* gallium(II) sulfide in R-3m, 2D sheet, 1L nanosheet: PBE+D3(BJ) ⟨d$_{NN}$⟩ 2.360 Å, thickness t measured between outermost atomic centres 4.656 Å, lattice parameter a 3.616 Å
* β-TaNO(010) slab in P2$_{1}$/c, d$_{slab}$ = 7.5 Å: GGA-PBEsol computed min. direct gap 0.677 eV; vs experiment: bulk TaNO (P21/c): smallest direct gap = 2.67 eV (powder, optical)
* ZrV$_{2}$O$_{6}$H$_{2}$ in P-3m1, 2D sheet, 2-layer: HSE03 electron affinity 4.72 eV
* anatase-type zirconium oxide(100) slab, d$_{slab}$ = 6.0 Å: GGA-PBE computed min. direct gap 3.761 eV; vs experiment: bulk ZrO2 (monoclinic, P21/c): smallest direct gap = 5.3 eV (electron energy loss spectroscopy)